formula	symmetry	case	functional	remark	V/N [A^3/atom]	lab value
orthorhombic Cu3SbS4	No. 38	Imm2 order	PBEsol	doubtful: a label or description may not fit the structure that was computed	18.3	Cu3SbS4 (I-42m): volume 19.49 Å³/atom (diffraction)
monoclinic ordered Si0.5Ge0.5O2	No. 4	-	r²SCAN	-	14.5	-
hexagonal intermetallic ScAuGa	No. 187	-	PBEsol	-	17.9	-
NbAu3Ni	C2/c	-	PBEsol	-	15.7	-
CdHg4Se5	I-4	-4.5% biaxial strain in the (001) plane	PET-MAD-S 1.6+D3(BJ) (machine-learned potential)	-	28.3	-
CaW2O6	P-31m	-	vdW-DF2	doubtful: it relaxed to a cell whose proportions differ from the given one's by over 8%	13.9	-
Na2La2BiCl5	I4/mmm	-	PET-OMat-S+D3(BJ) (machine-learned potential)	-	34.1	-
tetragonal sodium oxide Na2O	No. 141	-	r²SCAN	-	15.2	Na2O (Fm-3m): volume 14.25 Å³/atom (diffraction)
Zn2SiO4 phase II	-	-	PBEsol	-	11.4	Zn2SiO4 (R-3): volume 12.46 Å³/atom (diffraction)
orthorhombic intermetallic Mg2Gd3Cd	No. 65	-	PBEsol	-	26.5	-
monoclinic intermetallic Zr8MnNi	No. 12	+0.75% uniaxial strain along [010]	r²SCAN	-	20.5	-
tetragonal strontium calcium bismuth selenide Sr2Ca2Bi2Se	No. 139	at 1 GPa	r²SCAN	-	35.0	-